PBE predicts that HfPt (Pmma) has an average volume per atom of 19 Å3/atom. As measured, HfPt (Pm-3m) has a volume of 16.85 Å³/atom (diffraction).

r2SCAN predicts that AgBaF6 (No. 2) has an average volume per atom of 14 Å3/atom.

r2SCAN predicts that Pb2As2O7 (lead pyroarsenate) (No. 5) has an average volume per atom of 17 Å3/atom.

r²SCAN+U predicts that FeO(OH) (Fdd2) has an average volume per atom of 8 Å3/atom. In experiments on FeO(OH) (Cmc21), the volume is 9.31 Å³/atom (diffraction).

r²SCAN+rVV10 predicts that BaLiBr3 (No. 140) has an average volume per atom of 28 Å3/atom.

r2SCAN predicts that Ca2CrWO6 (P21/c) has an average volume per atom of 11 Å3/atom.

HSE06+D3 gives ZnGa2SiSb4 (P-42m) an average volume per atom of 27 Å3/atom.

r2SCAN gives NbCoCuAl4 (P4/mmm) an average volume per atom of 15 Å3/atom.

r²SCAN+rVV10 predicts that RuNiLiF6 (No. 149) has an average volume per atom of 10 Å3/atom.

r2SCAN predicts that ReRuO4 (No. 109) has an average volume per atom of 11 Å3/atom.

r2SCAN predicts that GaInTi6N2 (No. 225) has an average volume per atom of 14 Å3/atom.

r²SCAN+rVV10 gives CsSnI3 (cesium tin triiodide) (No. 12) an average volume per atom of 47 Å3/atom. Experiment gives CsSnI3 (Pnma) a volume of 43.59 Å³/atom (300 K, diffraction).

r2SCAN gives Sr3P4 (No. 43) an average volume per atom of 26 Å3/atom. In experiments on Sr3P4 (Fdd2), the volume is 25.90 Å³/atom (diffraction).

PBE predicts that CoGa3 (P42/mnm) has an average volume per atom of 16 Å3/atom. Measurements on CoGa3 (P42/mnm) find a volume of 15.33 Å³/atom (diffraction).

r2SCAN gives SnTiOs2 (No. 225) an average volume per atom of 16 Å3/atom.

PBE predicts that CeCuSi (P63/mmc) has an average volume per atom of 20 Å3/atom. When it is measured, the volume is 20.44 Å³/atom (diffraction).

HSE06 predicts that UMgRa2O6 (No. 225) has an average volume per atom of 15 Å3/atom.

r2SCAN gives LuCoPb (P-62m) (no spin) an average volume per atom of 19 Å3/atom.

PBE predicts that HgCrO4 (mercuric chromate) (No. 63) has an average volume per atom of 16 Å3/atom.

r²SCAN+rVV10 gives HgLuLiTe3 (No. 160) an average volume per atom of 32 Å3/atom.

PBE gives PO2 (No. 5) an average volume per atom of 21 Å3/atom.

r²SCAN+rVV10 predicts that LaNa3Br6 (No. 146) has an average volume per atom of 31 Å3/atom.

r2SCAN predicts that Ga3Ni3Ge4 (No. 229) (spin-unpolarized) has an average volume per atom of 15 Å3/atom.

PBE gives NpPdTe (No. 194) an average volume per atom of 24 Å3/atom.

r2SCAN gives Zr5Zn3 (P63/mcm) an average volume per atom of 20 Å3/atom.

r2SCAN gives Au3IrLu2La2 (No. 6) an average volume per atom of 24 Å3/atom.

r2SCAN predicts that Al3PdY3Si2 (No. 189) has an average volume per atom of 19 Å3/atom.

r2SCAN gives ZnCdAs4 (No. 22) an average volume per atom of 23 Å3/atom.

rev-vdW-DF2 predicts that TaI5 (tantalum pentaiodide) (No. 2) has an average volume per atom of 38 Å3/atom.

r2SCAN gives Hg2Cu2Na4S5 (No. 42) an average volume per atom of 21 Å3/atom.

PBE predicts that NiCrAs (No. 189) (spin-unpolarized) has an average volume per atom of 13 Å3/atom. Measurements on NiCrAs (P-62m) find a volume of 13.09 Å³/atom (diffraction).

r²SCAN+D4 predicts that TaXeF7 (No. 4) has an average volume per atom of 19 Å3/atom.